Simulation summary

With r²SCAN+D3(BJ)-ATM, we obtain for rhombohedral LuScAl2O6 in R3 a static k value of 15.2.
Calculations on BaAlGaSe4 in Ama2 (-1.5% uniaxial strain along [001]) with GGA-PBEsol (remark: without LO-TO splitting) yield a top zone-centre optical mode of 388 1/cm.
Calculations on cubic LiMoOsAl in F-43m with LDA yield a lowest zone-centre optic mode frequency (negative when imaginary) of 197.8 1/cm.
With HSE06, we obtain for rhombohedral RbErTe2 in R-3m (lattice fixed to that of KErTe2) a max. atomic spin moment ms of 3.010 μ_B.
With r²SCAN, we obtain for tetragonal Na2KPS4 in I-42m (lattice fixed to that of Na2TlPS4) a computed band-gap energy of 2.98 eV.
With GGA-PBEsol, we obtain for monoclinic Al3Tl2P3S3 in Pm a G_Hill of 19.56 GPa, an isotropic Young's modulus in the Voigt–Reuss–Hill (VRH) scheme of 51.16 GPa, a νH of 0.308, a polycrystalline longitudinal elastic wave velocity vl of 4.009 km/s and a transverse sound velocity vt of the polycrystalline aggregate of 2.113 km/s.
Calculations on Ni2GeO4 in Fd-3m with HSE06 (remark: without LO-TO splitting) yield a top zone-centre optical mode of 771 1/cm.
Calculations on rhombohedral CaZnAsCl in R-3m with PET-OMAD-S+D3(BJ) (machine-learned potential) yield an average volume per atom of 21.6 Å³/atom.
Calculations on paramontroseite VO2 ((001) biaxial strain, ε = +2%) with optPBE-vdW yield a net spin moment of 0.33 Bohr magnetons per atom.
With PET-OMat-S (machine-learned potential), we obtain for tetragonal LaRu2Sb2 in I4/mmm (remark: without LO-TO splitting) a top zone-centre optical mode of 241 1/cm.
Calculations on monoclinic IrPdAl4 in C2/m with GGA-PBEsol (remark: without LO-TO splitting) yield a top zone-centre optical mode of 423 1/cm.
With PBEsol+SOC, we obtain for cubic CsPbCl3 in Pm-3m an average volume per atom of 35.3 Å³/atom. In experiments on it, the volume is 35.22 Å³/atom (diffraction).
With GGA-PBEsol, we obtain for NbCu3 in P4/mmm a density of electronic states g(E) within roughly 0.2 eV on either side of the Fermi level of 0.515 states/eV per atom, a mean Fermi velocity ⟨vF⟩ of 5.418 10⁵ m/s, a G_Hill of 62.77 GPa, an isotropic Young's modulus in the Voigt–Reuss–Hill (VRH) scheme of 167.8 GPa, an elastic stiffness constant C11 of 266.7 GPa and an elastic stiffness constant C12 of 108.7 GPa.
With HSE06, we obtain for tetragonal Na2TlPO4 in I-42m a lattice constant a of 5.620 angstrom, a unit-cell parameter c of 7.475 angstrom, a calculated density of 4.857 g cm⁻³ and a mean distance to the closest neighbouring atom of 1.906 angstrom.
Calculations on MnHgCl2 in C2/m (+1.6% biaxial strain in the (010) plane) with SevenNet-0 (machine-learned potential) (remark: doubtful: it relaxed to a cell whose proportions differ from the given one's by over 8%) yield an average volume per atom of 31.8 Å³/atom.
Calculations on cubic Mn3Ge in Fm-3m with r²SCAN yield a density of electronic states g(E) within roughly 0.2 eV on either side of the Fermi level of 0.821 states/eV per atom, a mean Fermi velocity ⟨vF⟩ of 3.569 10⁵ m/s, a spin polarisation in the vicinity of the Fermi level of -43.97 % and a max. atomic spin moment ms of 3.659 μ_B. Experimentally, Mn3Ge (hexagonal, P63/mmc) has an ordered moment of 2 μB (for Mn, neutron diffraction).